Computed values

Task: estimate the r2SCAN+rVV10 result for tetragonal Ni₅V₄Sb₅ (I4̄) (remark: the magnetic order is undecided).
Answer: largest atom-resolved magnetic moment 1.60 μ_B, saturation magnetic polarisation Js 0.00 T, Fermi-level spin polarization magnitude 0.0 % and E(lowest non-FM order) − E(FM) -3 meV per magnetic atom

Q: What does r2SCAN+U give for tetragonal CoCsF₅ (P4/m) (remark: the magnetic order is undecided)?
A: The largest atom-resolved magnetic moment is 0.81 μ_B, the saturation magnetic polarisation Js is 0.00 T and the E(lowest non-FM order) − E(FM) is 0.0 meV per magnetic atom.

Task: estimate the r2SCAN+rVV10 result for rhombohedral USb (R3̄m).
Answer: largest atom-resolved magnetic moment 2.62 μ_B, saturation magnetic polarisation Js 0.55 T, Fermi-level spin polarization magnitude 41 % and E(lowest non-FM order) − E(FM) 28 meV per magnetic atom
Measurements on USb (Fm-3m) find an ordered moment of 2.85 μB (for U).

Q: What does r2SCAN meta-GGA give for Ba2OsO5 (P4/mmm)?
A: The largest atom-resolved magnetic moment is 0.72 μ_B, the saturation magnetic polarisation Js is 0.00 T and the E(lowest non-FM order) − E(FM) is -115.1 meV per magnetic atom.

Q: What does r2SCAN meta-GGA give for tetragonal MgLaSb (P4/nmm)?
A: The largest atom-resolved magnetic moment is 0.09 μ_B, the saturation magnetic polarisation Js is 0.06 T, the Fermi-level spin polarization magnitude is 7 % and the E(lowest non-FM order) − E(FM) is 9 meV per magnetic atom.

Task: estimate the r2SCAN+rVV10 result for triclinic OsSBr₇ (P1).
Answer: largest atom-resolved magnetic moment 1.42 μ_B, saturation magnetic polarisation Js 0.00 T and E(lowest non-FM order) − E(FM) -46 meV per magnetic atom

Task: estimate the r2SCAN+U result for zinc-blende CoO.
Answer: largest atom-resolved magnetic moment 2.44 μ_B, saturation magnetic polarisation Js 0.00 T and E(lowest non-FM order) − E(FM) -90 meV per magnetic atom
As measured, CoO (Fm-3m) has an ordered moment of 3.8 μB (for Co, bulk).

Q: What does r2SCAN+rVV10 give for LaAlCrS4 (I4/mcm)?
A: The largest atom-resolved magnetic moment is 3.40 μ_B, the saturation magnetic polarisation Js is 0.00 T and the E(lowest non-FM order) − E(FM) is -13 meV per magnetic atom.